{"compound": "CaAu4Al8Si", "space_group": "No. 139", "method": "DFT-r2SCAN", "plasma frequency [eV]": 4.38, "rms Fermi velocity [×10⁵ m/s]": 8.04, "resistivity times mean free path [×10⁻¹⁶ Ω m²]": 22.1, "lowest plasma frequency [eV]": 3.01, "highest plasma frequency [eV]": 4.93, "resistivity times mean free path along best axis [×10⁻¹⁶ Ω m²]": 17.6}
{"compound": "NaTi2Cl7", "space_group": "No. 11", "method": "r2SCAN+U+rVV10", "electrons per atom (filled shells, Ti 3d)": 2.4, "band centre from the valence band top (filled shells, Ti 3d) [eV]": -2.41, "electrons per atom (filled shells, Cl 3p)": 5.5, "band centre from the valence band top (filled shells, Cl 3p) [eV]": -3.04}
{"compound": "NaPdNp2S4", "space_group": "No. 63", "method": "DFT-r2SCAN", "mean Bader basin volume (Na) [Å³]": 10.6, "mean Bader basin volume (Pd) [Å³]": 19.8, "mean Bader basin volume (Np) [Å³]": 19.9, "mean Bader basin volume (S) [Å³]": 28.3}
{"compound": "Ca2HfNbAs4", "space_group": "No. 10", "method": "DFT-r2SCAN", "bulk modulus [GPa]": 83}
{"compound": "NdCl3·6H2O", "space_group": "No. 13", "method": "r2SCAN+rVV10", "mean Bader charge (Nd) [e]": 2.34, "mean Bader charge (O) [e]": -1.25, "mean Bader charge (H) [e]": 0.62, "mean Bader charge (Cl) [e]": -0.74}
{"compound": "MgPdIn", "space_group": "No. 62", "method": "DFT-r2SCAN", "interband ε2 (0.5 eV)": 86, "interband ε2 (0.75 eV)": 45, "interband ε2 (1 eV)": 27, "interband ε2 (1.25 eV)": 28, "interband ε2 (1.5 eV)": 26, "interband ε2 (2 eV)": 14}
{"compound": "antimony pentoxide", "space_group": "No. 63", "experimental value": "Sb2O5 (C2/c): density = 6.7 g/cm³, formation enthalpy = -971.9 kJ/mol (298 K, Barin thermochemical tables); Sb2O5 (cubic): cohesive energy = 4.0952 eV per atom (0 K)", "method": "DFT-r2SCAN", "energy above hull [meV/atom]": 88, "cohesive energy [eV/atom]": 4.08, "density [g/cm³]": 5.59, "formation energy with spin-orbit coupling [eV/atom]": -1.315}
{"compound": "ScHfN2", "space_group": "No. 123", "method": "DFT-r2SCAN", "field gradient Vzz (Sc) [×10²¹ V/m²]": 0.14, "field gradient's asymmetry (Sc)": 0.00, "quadrupole coupling size (Sc) [MHz]": 0.719, "highest NQR line (Sc) [MHz]": 0.154, "field gradient Vzz (Hf) [×10²¹ V/m²]": -3.10, "field gradient's asymmetry (Hf)": 0.00}
{"compound": "BaGaBi3", "space_group": "No. 31", "method": "r2SCAN+rVV10", "width of hyperbolic range [eV]": 0.00, "mean interband ε2 from 800 to 2500 nm": 41}
{"compound": "NpAm2O6", "space_group": "P-3m1", "method": "r2SCAN+U", "absorption of a small sphere in water (400 to 700 nm) [μm²/μm³]": 7.3, "absorption of a small sphere in water (700 to 1350 nm) [μm²/μm³]": 16}
{"compound": "AgPtO3", "space_group": "No. 148", "method": "DFT-r2SCAN", "mean Bader basin volume (Ag) [Å³]": 16.4, "mean Bader basin volume (Pt) [Å³]": 12.2, "mean Bader basin volume (O) [Å³]": 11.5}
{"compound": "verneite (Na2Ca3Al2F14)", "method": "DFT-r2SCAN", "bulk over shear modulus": 2.13, "longitudinal sound speed [km/s]": 5.77, "transverse sound speed [km/s]": 3.10, "mean sound speed [km/s]": 3.46, "Debye temperature [K]": 443, "minimum lattice thermal conductivity [W/(m K)]": 1.2}
{"compound": "Zr2Fe15Al2", "space_group": "No. 166", "method": "DFT-r2SCAN", "mean Bader charge (Zr) [e]": 1.60, "mean Bader charge (Fe) [e]": -0.36, "mean Bader charge (Al) [e]": 1.08}
{"compound": "CsPtUSe3", "space_group": "No. 63", "method": "r2SCAN+rVV10", "field gradient Vzz (Cs) [×10²¹ V/m²]": 7.26, "field gradient's asymmetry (Cs)": 0.34, "quadrupole coupling size (Cs) [MHz]": 0.602, "highest NQR line (Cs) [MHz]": 0.128}
{"compound": "K2NaVOF5", "space_group": "I4mm", "method": "r2SCAN+U", "effective density of valence states at 300 K [per cm³]": 9.5e+20, "distance to the next valence band of its spin [eV]": 2.24, "distance to the valence top of the other spin [eV]": 2.41}
{"compound": "TaNi2Cu", "space_group": "No. 139", "method": "DFT-r2SCAN", "interband ε2 (0.5 eV)": 50, "interband ε2 (0.75 eV)": 37, "interband ε2 (1 eV)": 27, "interband ε2 (1.25 eV)": 24, "interband ε2 (1.5 eV)": 22, "interband ε2 (2 eV)": 32}